Computed values

With r²SCAN, we obtain for Zn<sub>2</sub>Cu<sub>7</sub>Y<sub>3</sub> in C2/m a lattice parameter a of 8.975 Å, a lattice parameter b of 5.176 Å and a c lattice constant of 8.780 Å. Calculations on a substitutional As impurity at the Te site (next to 4 Cd) in Cd<sub>3</sub>Mg<sub>3</sub>Se<sub>4</sub>Te<sub>2</sub> in P3m1 (site fraction 1/8) with GGA-PBEsol yield a substitution energy of 1.20 eV. With GAM, we obtain for Rb2ReFCl5 in I4mm a maximum local spin moment of 2.339 μ_B. With rev-vdW-DF2, we obtain for Au substituting for V in CV2 in P-3m1 (1 in 18) (remark: doubtful: it includes the strain energy of another functional's geometry) a substitution energy of 2.93 eV. Calculations on Sr2TiAlO6 in Fm-3m with r²SCAN yield a lattice parameter a of 7.703 Å. Calculations on a (100)-oriented surface of Ta<sub>2</sub>ZrN in P4/nmm (9.9 Å thick layer) with BEEF-vdW (remark: doubtful: it includes the strain energy of another functional's geometry) yield a γ<sub>surf</sub> of 2.56 J m-2. Calculations on Au<sub>2</sub>K<sub>2</sub>Cs in Cmc2<sub>1</sub> with PET-MAD-S 1.6 (machine-learned potential) yield a compression modulus of 13 GPa. Calculations on CuPd<sub>2</sub>Mg<sub>5</sub> in Pbam with rev-vdW-DF2 yield an average DOS within approximately ±0.4 eV of the Fermi level of 0.315 states/eV per atom. With r²SCAN, we obtain for TiAuAl in P-6m2 an average DOS within approximately ±0.2 eV of the Fermi level of 0.699 states/eV per atom and an average v<sub>F</sub> of 3.414 10⁵ m/s. With HISS, we obtain for HfTi2MoN4 in P-3m1 a calculated band gap of 0.00 eV. Calculations on a (100)-oriented surface of CrBO<sub>4</sub> in I-4 (4.6 Å thick layer) with PBEsol+U yield an E<sub>vac</sub> − E<sub>CBM</sub> of 6.34 eV. Calculations on a (010)-oriented surface of Bi<sub>2</sub>ScS<sub>4</sub>Cl in C2/m (5.9 Å thick layer) with HISS yield an ionization potential (IP) of 6.48 eV. With GFN1-xTB (tight binding), we obtain for a substitutional P impurity at the Se site (site 7 of 7) in ZrPt<sub>3</sub>TeSe<sub>7</sub> in P3m1 (site fraction 1/21) (remark: doubtful: it relaxed to a cell whose proportions differ from the given one's by over 8%) an average DOS within approximately ±0.4 eV of the Fermi level of 0.647 states/eV per atom. With SevenNet-l3i5 (machine-learned potential), we obtain for neutral C on the B site in Zr<sub>6</sub>B<sub>2</sub>CS<sub>3</sub> in P-1 (vs. pure elements, 36 atoms/cell) a formation enthalpy of -0.42 eV. Calculations on a (311)-oriented surface of Ag (4.9 Å thick layer) with SCC-DFTB (tight binding) yield an average DOS within approximately ±0.2 eV of the Fermi level of 0.320 states/eV per atom. With r2SCAN+rVV10, we obtain for a substitutional Pb impurity at the Ag site (site 2 of 2) in Ag<sub>2</sub>SbAlTe<sub>4</sub> in I-4 (site fraction 1/10) (remark: doubtful) a substitution energy of 0.67 eV. Calculations on a (100)-oriented surface of triclinic WCuO<sub>4</sub> in P-1 (9.3 Å thick layer) with r²SCAN (remark: not the ground state) yield an avg. NN distance r<sub>NN</sub> of 1.792 Å, a film thickness (nucleus to nucleus) of 9.537 Å and a minimum nearest-neighbour distance of 1.719 Å. With PET-MAD-S 1.6 (machine-learned potential), we obtain for AgTeI in C2/m a cell volume per atom of 33.2 Å3/atom. With HSE06, we obtain for a (10-10)-oriented surface of TlPdGd in P-62m (13.3 Å thick layer) a calculated band gap of 0.00 eV. With r²SCAN, we obtain for a neutral Si-on-Co antisite (6-fold site) in Zr4Co7Ge3Si3 in R3m (34-atom cell) an average DOS within approximately ±0.4 eV of the Fermi level of 0.606 states/eV per atom. Calculations on the (010) surface of SrAu3Sn3 in Pmmn (11.2 Å film) with HSEsol yield a calculated band gap of 0.00 eV. With GGA-PBEsol, we obtain for FeMn<sub>3</sub>Hf<sub>2</sub> in R-3m (remark: doubtful: the average over energy may be far from the value at the Fermi level itself, and can even change the other way) an average DOS within approximately ±0.4 eV of the Fermi level of 1.112 states/eV per atom. With GGA-PBEsol, we obtain for ZnVF5 in C2/c a maximum local spin moment of 1.587 μ_B. With DD-RSH-CAM, we obtain for Sn<sub>2</sub>GeSi<sub>9</sub> in P1 a calculated largest eigenvalue gap in the neighborhood of the Fermi level of 0.627 eV and a calculated energy gap between occupied and unoccupied states of 0.627 eV. Calculations on a substitutional Sn impurity at the Fe site in FeLiRb<sub>2</sub>F<sub>6</sub> in Fm-3m (site fraction 1/4) with GGA-PBEsol yield a total spin moment per cell of 14 μ_B and a maximum local spin moment of 3.997 μ_B. Calculations on PdS in P4<sub>2</sub>/mmc with PET-MAD-S 1.6 (machine-learned potential) yield a cell volume per atom of 18.8 Å3/atom. As measured, PdS (P42/m) has a volume of 17.07 Å³/atom (diffraction). Calculations on a (11-20)-oriented surface of hexagonal Gd<sub>2</sub>O<sub>2</sub>S (3.8 Å thick layer) with GGA-PBEsol yield a γ<sub>surf</sub> of 1.07 J m-2. With GGA-PBEsol, we obtain for ZrHf<sub>5</sub>B<sub>3</sub>N<sub>2</sub> in P1 an average DOS within approximately ±0.4 eV of the Fermi level of 0.399 states/eV per atom and an excess enthalpy over a mechanical mixture of C2/m Zr<sub>6</sub>B<sub>3</sub>N<sub>2</sub> and C2/m Hf<sub>6</sub>B<sub>3</sub>N<sub>2</sub> of 0.272 meV/atom. Calculations on the (110) surface of Pb4GeTe5 in I4 (21.3 Å film) with HSE06 yield an E<sub>vac</sub> − E<sub>CBM</sub> of 3.30 eV. Calculations on Ga<sub>4</sub>In<sub>8</sub>Sb<sub>9</sub>P<sub>3</sub> in Fmm2 with PET-OMAD-S (machine-learned potential) yield a polycrystalline shear modulus in the Voigt-Reuss-Hill approximation of 22.43 GPa, a polycrystalline Young's modulus (Hill) of 58.34 GPa, a highest phonon frequency at q = 0 for the cell used in the calculation of 311.0 cm^-1, an excess enthalpy over a mechanical mixture of P-4m2 In<sub>2</sub>GaP<sub>3</sub> and P-4m2 In<sub>2</sub>GaSb<sub>3</sub> of 18.45 meV/atom, a VRH Poisson's ratio of 0.300 and an estimated Vickers hardness (empirical correlation) of 3.387 GPa. With vdW-DF3-opt2, we obtain for Na<sub>4</sub>K<sub>2</sub>RbCsSe<sub>4</sub> in I4mm a directional harmonic mean hole mass ⟨1/m<sub>h</sub>*⟩⁻¹ of 1.208 m₀ and an excess enthalpy over a mechanical mixture of P4mm RbKNa<sub>2</sub>Se<sub>2</sub> and P4mm CsKNa<sub>2</sub>Se<sub>2</sub> of 0.983 meV/atom. With vdW-DF3-opt1, we obtain for a sheet of PtSe2 an ionization potential (IP) of 5.85 eV.